Calculated properties

compound & symmetry & case & method & remark & result & experiment \\
\hline
Co5 Mo1 Nb6 & Immm, #71 & - & mTASK & - & net magnetic moment μ 0.8 Bohr magnetons per atom & - \\
C3 Mo1 Ta1 Ti1 & C2/c, #15 & - & r2SCAN & - & reflectance at 589 nm 42.16 %; 589 nm refractive index 2.528; 589 nm extinction coefficient 2.244; 193 nm refractive index 2.061; 193 nm extinction coefficient 2.330 & - \\
Mg2Cd5STe6 & Cm & +1% uniaxial strain along [010] & PBEsol & - & calculated bandgap energy 0.9 eV & - \\
Al5 Ni2 Rh2 Si3 & Fmm2, #42 & - & LDA & - & density of states within about 0.4 eV of the Fermi energy 0.396 states/eV per atom & - \\
In2 O1 Ti6 & P-3m1, #164 & P-3m1 before relaxation & PBEsol & - & calculated bandgap energy 0.0 eV & - \\
Al1 Ga4 N6 P1 & R3, #146 & - & PET-OMat-S+D3(BJ) (machine-learned potential) & without LO-TO splitting & top zone-centre optical mode 998 cm^-1 & - \\
Ge4 Ni1 Pd5 & Pm, #6 & +1.5% [100] uniaxial strain, lateral dimensions fixed & HSE06 & - & density of states within about 0.2 eV of the Fermi energy 0.152 states/eV per atom; strain-induced change in total energy 2.095 meV per atom; applied uniaxial stress (σ > 0 for tension) 2.858 GPa & - \\
Ag1 In5 La1 & P4/mmm, #123 & - & PET-MAD-S 1.6 (machine-learned potential) & - & bulk modulus 50 GPa & - \\
Cl1 Rh1 Te1 & C2/m, #12 & - & r²SCAN+rVV10 & - & calculated lowest direct band-gap energy E_dir 0.955 eV & band gap 0.7 eV (295 K, transmission EELS excitation onset) \\
Y2GaAlN4 & C2/m & +1% uniaxial strain along [010], other dimensions held & TASK & - & harmonic mean of the directional hole effective masses 0.588 m₀ & - \\
Ga4 O8 Ti1 & C2/m, #12 & at 4 GPa & MS-PBEl & - & calculated lowest direct band-gap energy E_dir 3.051 eV & - \\
Tl2ZnF4 & I4/mmm & +1% biaxial strain in the (001) plane & HSE06 & - & volume 18 Å³ per atom & - \\
wurtz-stannite Cu2ZnGeSe4 & - & - & r2SCAN & - & calculated lowest direct band-gap energy E_dir 0.203 eV & Cu2ZnGeSe4 (I-4): band gap 1.38 eV (powder, diffuse reflectance) \\
Mo3 Ni2 O8 & P63mc, #186 & (0001) plane strained biaxially by -2% & PBEsol & doubtful: this method may have relaxed the cell to another structure than the given one & density of states within about 0.4 eV of the Fermi energy 0.397 states/eV per atom; spin polarization P close to the Fermi level -45.53 %; max. atomic spin moment ms 1.463 Bohr magnetons; strain-induced change in total energy 9.479 meV per atom; average in-plane stress (σxx + σyy)/2 (tensile > 0) -6.953 GPa & unstrained Mo3 Ni2 O8 (hexagonal, polar honeycomb M2Mo3O8 type, P63mc): ordered moment 1.47 μB (single crystal, for Ni, 2 K, single-crystal neutron diffraction) \\
C2 Mo1 N3 Ti4 & R3m, #160 & - & PET-OMat-S (machine-learned potential) & - & volume 10 Å³ per atom & - \\
C10H10Br2N2Pd & C2/m & - & mBEEF & doubtful: it includes the strain energy of another functional's geometry & ΔHf -0.1 eV per atom & - \\
Al2 In3 Sb5 & R3m, #160 & - & PBEsol & - & volume 32 Å³ per atom & - \\
cubic ZrCuF6 & Fm-3m, #225 & - & PBEsol+SOC & - & net magnetic moment μ 0.1 Bohr magnetons per atom & - \\
Ca3 O14 Sc3 Si2 Ta1 & P321, #150 & - & r2SCAN & - & calculated bandgap energy 4.9 eV & - \\
Hg5 Se5 Te1 Zn1 & Pmm2, #25 & - & GAM & - & volume 33 Å³ per atom & - \\
Cr7Sn & Pm-3 & - & LDA & - & polycrystalline Poisson's ratio ν (Hill average) 0.300; longitudinal wave velocity of the polycrystalline aggregate 6.422 km s⁻¹; vt (polycrystal) 3.435 km s⁻¹; Debye temperature (elastic) 497.4 K & - \\
Ag1 Hf2 N3 & P-3m1, #164 & - & DD-PBE0 & - & calculated bandgap energy 2.5 eV & - \\
Al5 Cu1 Ir1 Mo1 & P3m1, #156 & - & PBEsol & - & volume 15 Å³ per atom & - \\
Ba1 La1 P2 Pd2 & P-3m1, #164 & (0001) plane strained biaxially by -3.6% & vdW-DF-cx & - & calculated bandgap energy 0.0 eV & - \\
Al3BP3Sb & Amm2 & - & OFR2 & - & calculated bandgap energy 0.9 eV & - \\
Cd3Zn3S2Se4 & P3m1 & - & Stillinger-Weber (force field) & - & lowest zone-centre optic mode frequency (negative when imaginary) 36.50 cm^-1 & - \\
Ge1 Hf1 Te4 & Cmc21, #36 & at 1.5 GPa & HSE06 & - & calculated bandgap energy 0.7 eV & Ge1 Hf1 Te4 (Cmc21) at ambient pressure: optical gap 0.6 eV (assuming an indirect gap, at room temperature, from a Tauc plot of absorption) \\
NaLaZr2O6 & P4/mmm & - & SCAN & - & calculated lowest direct band-gap energy E_dir 3.887 eV & - \\
fcc Ir & - & (110) plane strained biaxially by -3% & GFN1-xTB (tight binding) & - & strain-induced change in total energy 37.13 meV per atom; average in-plane stress (σxx + σyy)/2 (tensile > 0) -11.92 GPa & - \\
Cs2CaClI3 & Immm & - & mBJ & doubtful & harmonic mean of the directional hole effective masses 2.304 m₀ & - \\
Co1 Pt2 Sc3 & P4/mmm, #123 & at 4 GPa & r2SCAN & doubtful & max. atomic spin moment ms 1.454 Bohr magnetons & - \\
Mo1 S4 Ti1 & P-6m2, #187 & (0001) plane strained biaxially by +2% & r²SCAN+D3(BJ) & - & density of states within about 0.2 eV of the Fermi energy 0.344 states/eV per atom; strain-induced change in total energy 10.79 meV per atom; average in-plane stress (σxx + σyy)/2 (tensile > 0) 4.736 GPa & - \\